DFT results

crystal & space group & experiment & method & atomic volume [Å3/atom] \\
\hline
Zn2GeO4 & P4122 & Zn2GeO4 (R-3): volume 13.41 Å³/atom (diffraction) & hybrid DFT (HSE06) & 10.4 \\